First-principles data

GW (G0W0 from PBE) gives rock-salt CsI a calculated bandgap of 6.02 eV. Measurements on CsI (B2 (CsCl type), Pm-3m) find a band gap of 6.4 eV (at zero pressure).

PET-OMAD-S+D3(BJ) (machine-learned potential) predicts that BiSb5Te6 (space group P3m1, #156) (+0.5% uniaxial deformation along [11-20]) has an atomic volume of 29.7 Å3/atom.

r2SCAN+D3(BJ)-ATM+SOC predicts that NbMoSe2S2 (space group P3m1, #156) (P3m1 ordering, 20% unlike pairs) (remark: doubtful: it includes the strain energy of another functional's geometry) has a ΔE_f of -1.00 eV per atom.

DFT-PBE gives VRe7GeSi13 (space group Cm) an atomic volume of 14.0 Å3/atom.

DFT (r2SCAN) gives InGaS3 (space group P63/mmc, #194) an electron band mass of 0.07 m_0.

PBEsol+D3(BJ) predicts that wurtzite AlAs has a calculated E_g (direct) of 1.788 eV. Experiment gives AlAs (zincblende, F-43m) a smallest direct gap of 3.14 eV (300 K, transmission).

DFT-PBEsol gives rock-salt ScBi (space group Fm-3m) a N(E_F) of 0.190 states/eV per atom and a Fermi-surface average of v_F of 6.449 10⁵ m/s.

hybrid DFT (HSE06) predicts that Cd5ZnS6 (space group P3m1, #156) (under biaxial strain of -0.5% in the (0001) plane) has a calculated bandgap of 2.34 eV.

PBE+rVV10L gives a 2D slab of MoS2 a work function of 5.72 eV.

DFT-PBEsol gives hexagonal La2O2S (under biaxial strain of +1.2% in the (11-20) plane) an atomic volume of 19.5 Å3/atom. In the lab, unstrained La2O2S (P-3m1) shows a volume of 19.70 Å³/atom (diffraction).

SevenNet-0 (machine-learned potential) gives AuFeSe2 (space group Amm2, #38) an atomic volume of 22.5 Å3/atom.

MACE-MPA-0 (machine-learned potential) predicts that Ti2VMn2Zn3 (space group Amm2, #38) (under biaxial strain of +3% in the (001) plane) has an atomic volume of 14.6 Å3/atom.

WC gives a sheet of WSSe (+2% uniaxial strain along a shortest lattice vector) (remark: doubtful) a direction-averaged hole mass m_h (harmonic mean) of 0.403 m_0.

DFT-PBEsol gives Fe3PtNi (space group P4mm, #99) (+1.6% uniaxial deformation along [001]) a unit-cell edge length a of 2.639 angstrom, a c lattice constant of 17.31 angstrom, a mass density of 11.60 g/cm³, a mean nearest-neighbor separation of 2.503 angstrom, a shortest Pt–X distance (X in the first shell) of 2.639 angstrom and a first-shell Pt bond distance (max.) of 2.671 angstrom.

WC gives CoPtCuNi (space group P4mm, #99) (keeping the CoPtPdNi lattice) a magnetization M of 0.63 μB per atom.

DFT-PBEsol gives rutile GeO2 (under an applied pressure of 6 GPa) a unit-cell edge length a of 4.381 angstrom, a c lattice constant of 2.875 angstrom, a mass density of 6.299 g/cm³, a mean nearest-neighbor separation of 1.876 angstrom, a shortest Ge–X distance (X in the first shell) of 1.876 angstrom and a first-shell Ge bond distance (max.) of 1.892 angstrom. As measured, GeO2 (C4 (rutile) type, P42/mnm) at ambient pressure has a = 4.4, c = 2.87 Å. As measured, GeO2 (tetragonal, P42/mnm) at ambient pressure has a density of 6.24 g/cm³.